Simulation summary

Formula & Space group & System & Theory & Remark & Volume [Å³/atom] & expt. \\
\hline
Fe₂AgS₄ & #227 & - & SevenNet-0 (machine-learned potential) & not the ground state & 17.3 & - \\
CrNi₁₂Sn₃ & #123 & - & SevenNet-l3i5 (machine-learned potential) & - & 12.5 & - \\
La₂Cu₂AlInGa₄ & #25 & - & MACE-MPA-0 (machine-learned potential) & - & 20.3 & - \\
SrLa₂TaO₆ & #148 & - & SevenNet-l3i5 (machine-learned potential) & - & 16.0 & - \\
C22H14N2 & P21/c & at 6 GPa & rVV10 & - & 7.6 & C22H14N2 (P21/c) at ambient pressure: volume = 9.59 Å³/atom (293 K, diffraction) \\
Na₅AuAs₂ & #166 & - & PBEsol & - & 23.2 & - \\
InAl₄As₄Sb & #160 & -1% biaxial strain parallel to (0001) & GFN1-xTB (tight binding) & - & 22.9 & - \\
Ge₄SnS₃Se₂ & #139 & at 1 GPa & PBEsol & - & 20.8 & - \\
Hf2ZrVN4 & Pmmm & - & HISS & - & 11.2 & - \\
Ba₂Zn₂As₂O & #139 & - & r2SCAN & - & 23.4 & - \\
ZrTiGe & P-62m & - & PBEsol & - & 18.2 & - \\
Zn2SiO4-V & Imma & -3% biaxial strain in the (001) plane & r2SCAN & - & 9.7 & unstrained Zn2SiO4 (Imma): volume = 9.90 Å³/atom (diffraction) \\
Hf3ScBi2As2 & P3m1 & - & optB88-vdW & - & 23.2 & - \\
hexagonal lanthanum oxysulphide & - & +3% biaxial strain parallel to (0001) & LDA & - & 19.6 & unstrained La2O2S (P-3m1): volume = 19.70 Å³/atom (diffraction) \\
K2AgAuS2 & P-6m2 & - & WC & - & 24.4 & - \\
Mg₇MnO₈ & #123 & - & PBEsol & - & 9.5 & - \\